Calculated properties

We ran DFT (PBEsol) on TiV4Mo3 (P4/mmm) and found that its volume is 14.1 Å3/atom.
When SrSnSO6 (P312) is calculated with DFT (PBEsol), the volume is 12.8 Å3/atom.
We ran HSE06 hybrid DFT on In3AlO6 (P-6m2) (-0.8% uniaxial strain parallel to [11-20]) and found that its volume is 12.2 Å3/atom.
When V6Mo3Al2Zn (Immm) is calculated with r2SCAN meta-GGA, the volume is 14.1 Å3/atom.
When Ni2As (P4/nmm) is calculated with DFT (PBEsol), the volume is 12.2 Å3/atom.
We ran MACE-MPA-0+D3(BJ) (machine-learned potential) on MgZn3Te4 (P-43m) ((110)-plane biaxial strain: -3%) and found that its volume is 28.9 Å3/atom.
When Mg6SeTe5 (R3) (+1% biaxial strain in the (10-10) plane) is calculated with DFT (PBEsol), the volume is 32.3 Å3/atom.
We ran r2SCAN meta-GGA on MgAgAl (Cmcm) and found that its volume is 18.5 Å3/atom.
We ran WC on rock-salt MgS (Fm-3m) and found that its volume is 17.4 Å3/atom. When it is measured, the volume is 17.61 Å³/atom (diffraction).
We ran HSE06 hybrid DFT on Co2NiSn4 (R-3m) and found that its volume is 17.8 Å3/atom.
We ran r2SCAN meta-GGA on Cr6N (P-31m) and found that its volume is 10.7 Å3/atom.
When CsZnAs (P63/mmc) is calculated with r2SCAN meta-GGA, the volume is 30.8 Å3/atom.
We ran r2SCAN meta-GGA on Cd5Hg3Se4Te4 (R3m) and found that its volume is 32.2 Å3/atom.
We ran HSE06 hybrid DFT on MgHgSn2P4 (I-4) and found that its volume is 25.1 Å3/atom.
We ran r2SCAN-L on Ti6O (P-31m) and found that its volume is 15.2 Å3/atom. Experimentally, Ti6O (P-31m) has a volume of 15.43 Å³/atom (diffraction).
We ran DFT (PBEsol) on Nb2MoPt (Immm) and found that its volume is 16.4 Å3/atom.